DFT results

Calculations on tetragonal CuCd [P4mm] with r2SCAN yield a DOS within ~0.2 eV of E_F of 0.268 states/eV per atom.

With PBE+U, we obtain for CsK2MnF7 [P4/mbm] a unit cell dimension a of 8.180 Å and a unit-cell edge length c of 5.845 Å.

With PBEsol, we obtain for monoclinic B₅NP₄ [Cm] a shortest center-to-vertex distance in the P coordination polyhedron of 1.914 Å and a distance from P to its farthest first-shell neighbor of 2.001 Å.

With PBEsol, we obtain for a sheet of Sn2SSe (on the lattice of Ge2SSe) a directionally averaged hole effective mass (harmonic mean) of 0.170 mₑ.

With PBE, we obtain for tetragonal RuZrSr₂O₆ [I4/m] a DOS within ~0.2 eV of E_F of 0.272 states/eV per atom, a near-E_F spin polarization of -98.78 % and a maximum spin magnetic moment on a single atom of 1.409 μB.

With r²SCAN+D3(BJ), we obtain for rhombohedral ReMoS₄ [R3m] (at 6 gigapascals) a volume per atom of 16.2 A^3/atom.

With PET-OMAD-S (machine-learned potential), we obtain for AlGeSiO6 [P2] (+0.8% biaxial strain in the (001) plane) a strain energy per atom of 0.555 meV atom⁻¹ and a mean in-plane stress (negative in compression) of 0.702 GPa.

Calculations on trigonal InAuSe₂ [P3m1] with LDA yield a DOS within ~0.2 eV of E_F of 0.187 states/eV per atom and an average band velocity magnitude at E_F of 3.468 10⁵ m/s.

With PBEsol, we obtain for cubic perovskite ZrPbO₃ (remark: doubtful) a directionally averaged hole effective mass (harmonic mean) of 1.605 mₑ.

With PET-OMat-S (machine-learned potential), we obtain for monoclinic W₅TiN₆ [C2/m] a bulk modulus K of 282 GPa.

Calculations on rhombohedral ZnMgSi₂O₆ [R3] (-2.4% [11-20] uniaxial strain) with HSE06 yield a calculated minimum vertical band gap of 6.832 eV.

Calculations on hexagonal La₂BeSb₂Se [P-6m2] with PBE yield a calculated band gap of 0.42 eV.

With PBE+D3(BJ), we obtain for trigonal GaIn₃Se₂S₂ [P3m1] (remark: without LO-TO splitting) a highest optical phonon frequency at Γ of 295 1/cm.

With r²SCAN+D3(BJ), we obtain for trigonal HfS₂ [P-3m1] (constrained to the HfSe₂ lattice) a wavenumber of the lowest-lying optical phonon at the Brillouin zone centre (negative if imaginary) of 142.7 1/cm.

With AM05, we obtain for D03 Fe₃Si a DOS within ~0.2 eV of E_F of 0.810 states/eV per atom, an average band velocity magnitude at E_F of 2.329 10⁵ m/s, a near-E_F spin polarization of -2.88 % and a maximum spin magnetic moment on a single atom of 2.463 μB. In experiments on it, the ordered moment is 1.35 μB (DO3 ordered, for Fe, polarized neutron diffraction).

With PBE, we obtain for HfTi3Si2Ge2 [Pm] a DOS within ~0.2 eV of E_F of 0.296 states/eV per atom.

With PBE0, we obtain for orthorhombic FeNa₂O₃ [Cmc2₁] (+0.5% biaxial strain parallel to (001)) (remark: doubtful: the step to a band edge, which was taken from another method's bands, may not hold here) a calculated minimum vertical band gap of 2.956 eV.

Calculations on orthorhombic CuBiSrS₃ [Cmcm] with AM05 (remark: doubtful) yield an electron effective mass m* of 0.38 mₑ.

Calculations on MoSnS4 [P-3m1] with PBE yield a DOS within ~0.2 eV of E_F of 0.239 states/eV per atom.

With PBEsol, we obtain for rhombohedral SnPbO₃ [R32] a density ρ of 8.356 g cm⁻³, a mean NN distance of 2.160 Å, a unit cell dimension a of 5.889 Å, a unit-cell edge length c of 14.84 Å and an avg. NN distance at the Pb site (6 neighbors) of 2.562 Å. Experiment gives SnPbO3 (phase not stated) a density of 8.1 g/cm³.

Calculations on cubic perovskite CdKF₃ (at 1.5 gigapascals) with r2SCAN yield a calculated band gap of 3.79 eV.

Calculations on cubic In₃Al [Pm-3m] with r2SCAN yield a volume per atom of 24.1 A^3/atom.

With WC, we obtain for SrAl2ZrO6 [P4/mmm] an electron effective mass m* of 0.60 mₑ.

Calculations on trigonal GeSi₃ [P3m1] with GFN1-xTB (tight binding) (remark: without LO-TO splitting) yield a highest optical phonon frequency at Γ of 444 1/cm. Experiment gives Si0.75Ge0.25 (diamond-type random alloy, Fd-3m) a highest zone-centre phonon of 502 cm⁻¹ (film, 300 K, Raman scattering).